First-principles data

Task: estimate the HSE12s result for hexagonal PuIr3B2 (P6/mmm) (+0.8% biaxial strain in the (0001) plane).
Answer: average DOS within approximately ±0.2 eV of the Fermi level 0.278 states/eV per atom, spin polarisation near the Fermi level 36.74 %, maximum spin magnetic moment on a single atom 5.055 Bohr magnetons, energy relative to the unstrained structure 2.988 meV per atom and average in-plane normal stress (+ tensile, − compressive) 4.379 GPa

Q: What does DFT-HSE06 give for trigonal SnGePb10 (P3m1) (remark: doubtful: it includes the strain energy of another functional's geometry)?
A: The formation energy per atom is 0.24 eV/atom.

Q: What does r2SCAN+rVV10 give for monoclinic SnReS4 (C2/m)?
A: The shortest Re–X distance (X in the first shell) is 2.410 Å and the longest Re bond length in the first coordination shell is 2.440 Å.

Task: estimate the PBE+U result for tetragonal GdFe9Ga4B (I4/mcm).
Answer: magnetic moment per atom 0.62 μB/atom

Task: estimate the DFT-PBEsol result for RhFeNi2O6 (R3) (R3 order with 50% unlike pairs) (remark: doubtful).
Answer: average DOS within approximately ±0.4 eV of the Fermi level 0.620 states/eV per atom, spin polarisation near the Fermi level -43.97 %, maximum spin magnetic moment on a single atom 1.499 Bohr magnetons and E_rel (reference: R3 ordering, 100% unlike pairs) 1.836 meV per atom

Task: estimate the DFT-PBEsol result for orthorhombic MgHg4Zn2Se7 (Imm2).
Answer: calculated VBM–CBM gap 0.00 eV

Task: estimate the DFT-HSE06 result for hexagonal ZnSnSSe (P63mc) (+1% biaxial strain in the (0001) plane).
Answer: calculated smallest direct gap 1.439 eV

Task: estimate the DFT-r2SCAN result for triclinic BaSrY2O5 (P-1) (-1.5% biaxial strain in the (001) plane).
Answer: energy relative to the unstrained structure 4.021 meV per atom and average in-plane normal stress (+ tensile, − compressive) -2.465 GPa

Q: What does DFT-PBEsol give for tetragonal CsAgF4 (P4/mmm) (remark: doubtful: two programs disagree under PBEsol)?
A: The spectral reflectance at 589 nm is 14.52 %, the 589 nm refractive index is 0.748 and the extinction coefficient k at 589 nm is 0.667.

Task: estimate the DFT-r2SCAN result for tetragonal Zr4Ti4Ag3Au (I4mm).
Answer: average DOS within approximately ±0.4 eV of the Fermi level 0.805 states/eV per atom

Q: What does DFT-PBEsol give for monoclinic BaSe6 (C2/c)?
A: The average volume per atom is 27.1 Å³ per atom.

Q: What does optPBE-vdW give for tetragonal Ti2FeIr2CuGa2 (P-4m2) (P-4m2 order with 100% unlike pairs) (remark: doubtful)?
A: The maximum spin magnetic moment on a single atom is 0.000 Bohr magnetons.

Q: What does DFT-HSE06 give for cubic NaBaTiBiO6 (F-43m)?
A: The calculated smallest direct gap is 2.377 eV.

Task: estimate the r2SCAN+D3(BJ) result for triclinic C4H12F4O2Se2Sn2 (P-1) (-2.4% uniaxial strain along [100]).
Answer: average volume per atom 11.7 Å³ per atom

Q: What does SCAN+rVV10 give for LaCuOTe (P4/nmm)?
A: The hole conductivity effective mass (directional harmonic mean) is 0.455 m_e.

Q: What does r2SCAN+D3(BJ) give for SnS2 (P-6m2)?
A: The density ρ is 4.301 g cm⁻³, the average nearest-neighbor distance is 2.609 Å, the lattice constant a is 3.570 Å, the lattice parameter c is 19.18 Å and the average distance from the Sn site to its 6 nearest neighbors is 2.609 Å.
Experiment gives SnS2 (P-3m1) a density of 4.49 g/cm³.

Task: estimate the DFT-PBEsol result for KAsHf2O6 (Amm2) (at 9 GPa).
Answer: electron effective mass m* 1.07 m_e

Task: estimate the DFT-HSE06 result for tetragonal TiRu3 (I4/mmm) (on the lattice of TiAl3).
Answer: calculated VBM–CBM gap 0.00 eV

Task: estimate the SG4 result for rhombohedral Cu2STe (R3m) (remark: doubtful: it includes the strain energy of another functional's geometry).
Answer: formation energy per atom -0.04 eV/atom

Task: estimate the DFT-r2SCAN result for D019 MoIr3 (-1.5% uniaxial strain along [1-100]).
Answer: average transverse strain 0.377 %

Task: estimate the BEEF-vdW result for In3GaP4 (I-42m).
Answer: compression modulus 61 GPa

Task: estimate the vdW-DF2 result for trigonal WMo2S2Te4 (P3m1) (+1% uniaxial strain along [11-20]).
Answer: energy relative to the unstrained structure 0.783 meV per atom and applied uniaxial stress (σ > 0 for tension) 1.016 GPa

Task: estimate the DFT-HSE06 result for rhombohedral Cs3Rb2CuBiSb (R3m) (at 4 GPa).
Answer: calculated VBM–CBM gap 1.80 eV

Q: What does DFT-PBEsol give for MgZn5Se6 (P3m1)?
A: The density ρ is 4.964 g cm⁻³, the average nearest-neighbor distance is 2.449 Å, the lattice constant a is 4.015 Å, the lattice parameter c is 19.77 Å and the average distance from the Se site to its 4 nearest neighbors is 2.463 Å.

Q: What does PET-OMat-S+D3(BJ) (machine-learned potential) give for triclinic C7H5NO5 (P-1)?
A: The average volume per atom is 9.8 Å³ per atom.
In experiments on it, the volume is 9.91 Å³/atom (120 K, diffraction).

Task: estimate the DFT-r2SCAN result for monoclinic Zr4Te5S (C2/m) (+3% biaxial strain in the (010) plane, other dimensions held).
Answer: average nearest-neighbor distance 2.747 Å, shortest S–X distance (X in the first shell) 2.518 Å and longest S bond length in the first coordination shell 2.623 Å

Task: estimate the PBEsol+DMFT result for tetragonal MgCdRh8Zn4Si2 (I4/mmm).
Answer: maximum long-time d-shell magnetic moment in the paramagnetic phase 0.051 Bohr magnetons, instantaneous d-shell moment (maximum over sites) 1.087 Bohr magnetons and quasiparticle mass enhancement factor m*/m_b 1.124

Q: What does r2SCAN+rVV10 give for Sb3Te4 (R-3m) (remark: doubtful)?
A: The average DOS within approximately ±0.2 eV of the Fermi level is 0.464 states/eV per atom.

Task: estimate the DFT-r2SCAN result for tetragonal Nb4Mn (I4/m) (on the lattice of V4Mn).
Answer: average nearest-neighbor distance 2.495 Å and average distance from the Nb site to its 14 nearest neighbors 2.710 Å

Q: What does DFT-HSE06 give for tetragonal Cs2MnF5 (P4/mmm) (+1.5% biaxial strain in the (001) plane, other dimensions held) (remark: not the ground state)?
A: The magnetic moment per atom is 0.50 μB/atom.

Q: What does DFT-r2SCAN give for cubic Cs2AgRhCl6 (Fm-3m) (on the lattice of Rb2AgRhCl6)?
A: The hole conductivity effective mass (directional harmonic mean) is 2.983 m_e.

Task: estimate the PET-MAD-S 1.6 (machine-learned potential) result for orthorhombic Zr3Ge4 (Cmcm).
Answer: average volume per atom 18.8 Å³ per atom